Calculated properties

Sn3GeO4 (space group C2/m, monoclinic) (+3% axial strain along [001] at fixed cross-section) was studied in rev-vdW-DF2, where its mean nearest-neighbour (NN) spacing equals 2.137 Å, its shortest Ge–neighbor distance in the first coordination shell equals 1.974 Å and its d_max from Ge to its first coordination shell equals 1.974 Å. Co (space group Fm-3m, cubic) (↑↓↑↓ spin stacking of (111) planes) was studied in PBEsol, where its electronic density of states near the Fermi level (within about 0.4 eV) equals 2.167 states/eV per atom and its maximum local spin moment equals 0.000 μB. When Co (cubic close-packed (fcc), nanocrystalline, Fm-3m) is measured, the ordered moment is 1.8 μB (film, 21.6 nm, for Co, 300 K, SQUID magnetometry). ZnPt (space group Pm-3m) was studied in LDA, where its electronic density of states near the Fermi level (within about 0.2 eV) equals 0.450 states/eV per atom. MoWZr2S8 (space group P3m1, trigonal) (+1.5% axial strain along [1-100] at fixed cross-section) was studied in GFN1-xTB (tight binding) (remark: doubtful: it relaxed to a cell whose proportions differ from the given one's by over 8%), where its calculated E_g^dir equals 0.457 eV. NbSiC2 (space group R3m, rhombohedral) (-1.5% [1-100] uniaxial strain) was studied in PBEsol, where its calculated bandgap equals 0.00 eV. Within LDA, FePO4-II (non-spin-polarized) is found to have an electronic density of states near the Fermi level (within about 0.4 eV) of 0.870 states/eV per atom and an energy relative to the ferromagnetically initialized state of 366.7 meV per Fe atom. Ti2PbBaO6 (space group Fm-3m, cubic) was studied in WC, where its calculated E_g^dir equals 1.825 eV. TaWMo2Se8 (space group Pmm2) (+2.25% biaxial strain in the (010) plane) was studied in r²SCAN+D3(BJ), where its a equals 3.417 Å, its lattice parameter b equals 12.81 Å, its c lattice constant equals 5.920 Å, its density equals 7.615 g/cm³, its mean nearest-neighbour (NN) spacing equals 2.553 Å and its shortest W–neighbor distance in the first coordination shell equals 2.547 Å. Within PBEsol, Ca2NF (space group P-3m1) (remark: without LO-TO splitting) is found to have a highest optical phonon frequency at Γ of 521 cm-1. Within revPBE, NiFe7B4 (space group Cmm2) is found to have an electronic density of states near the Fermi level (within about 0.4 eV) of 0.753 states/eV per atom, a spin polarization near the Fermi level of -14.39 % and a maximum local spin moment of 1.943 μB. TiAl2Ni3O8 (space group Pmc2_1, orthorhombic) was studied in PBE+U, where its formation energy per atom equals -2.41 eV/atom. Within r²SCAN, β-Sn3N4 (space group P6_3/m, hexagonal) (ε_biax = -3% in the (0001) plane) is found to have a strain perpendicular to the (0001) plane of 1.914 %. Ta2NS (space group Amm2) (-2.4% uniaxial strain along [010]) was studied in PBEsol, where its V/N equals 13.6 A^3/atom. SiGe5C2 (space group P3m1, trigonal) was studied in rev-vdW-DF2, where its V/N equals 18.5 A^3/atom. MnCuRbS2 (space group I-4m2, tetragonal) (ε_biax = -1.5% in the (001) plane) was studied in PBE, where its net magnetization equals 1.00 μB/atom. Within MACE-MPA-0 (machine-learned potential), Ga2BP3 (space group P3m1) (remark: without LO-TO splitting) is found to have a highest optical phonon frequency at Γ of 557 cm-1. Within PBE, Ba2ZrTiO6 (space group Fm-3m) (at 20 GPa) is found to have a mean high-frequency relative permittivity of 5.588. Li16Sb2N8O (space group R-3, rhombohedral) was studied in PBE, where its hole effective mass m_h* harmonically averaged over directions equals 0.832 m_e. Within PBEsol, B2 AlRh (at p = 10 GPa) is found to have a V/N of 12.6 A^3/atom. ZnHg3Te4 (space group Cmmm, orthorhombic) was studied in PET-MAD-S 1.6 (machine-learned potential), where its min. optical phonon freq. at Γ (imag. as negative) equals -45.61 cm-1. Zn2SeTe (space group R3m, rhombohedral) (ε_biax = -2% in the (0001) plane) was studied in PBE, where its strain energy per atom equals 7.352 meV atom⁻¹ and its average in-plane stress (tensile positive) equals -2.171 GPa. tetragonal TiPbO3 (space group P4mm, tetragonal) (-0.8% [001] uniaxial strain) was studied in HSE06, where its calculated bandgap equals 3.18 eV. Within AM05, Sc2O2Se (space group I4/mmm) is found to have a V/N of 14.5 A^3/atom. Al5P2As3 (space group R3m, rhombohedral) was studied in RPBE, where its hole effective mass m_h* harmonically averaged over directions equals 0.275 m_e. Within PBE0@PBE, SnSi5Ge6 (space group Pmm2, orthorhombic) (+0.75% [010] uniaxial strain) (remark: doubtful: the step to a band edge, which was taken from another method's bands, may not hold here) is found to have a calculated bandgap of 1.34 eV. Within PBE, AlBaGe (space group P-6m2, hexagonal) (ε_biax = +0.75% in the (0001) plane) is found to have a min. optical phonon freq. at Γ (imag. as negative) of 48.91 cm-1. Nb2Co3O8 (space group C2/c, monoclinic) was studied in PBE+U, where its maximum local spin moment equals 2.670 μB. Within r²SCAN, FeSi-type OsSi (space group P2_13, cubic) is found to have an incompressibility of 225 GPa. Within PET-MAD-S 1.6 (machine-learned potential), Ga2Pd (space group I4/mcm, tetragonal) is found to have a G_VRH of 25.28 GPa, a Hill-averaged Young's modulus of 70.12 GPa, a C11 of 130.8 GPa, a C12 of 105.6 GPa, a C13 of 76.76 GPa and a C33 of 149.1 GPa. ZrHf3N4 (space group Imm2, orthorhombic) (+1% [010] uniaxial strain) was studied in r²SCAN, where its d_max from Hf to its first coordination shell equals 2.276 Å and its average lateral strain equals -0.182 %. Li4AgI5 (space group R-3m) was studied in PBE, where its hole effective mass m_h* harmonically averaged over directions equals 0.970 m_e. 4H-Ge (space group P63/mmc) (+1.12% shear strain between [1-100] and [0001]) was studied in GFN1-xTB (tight binding), where its min. optical phonon freq. at Γ (imag. as negative) equals 41.22 cm-1.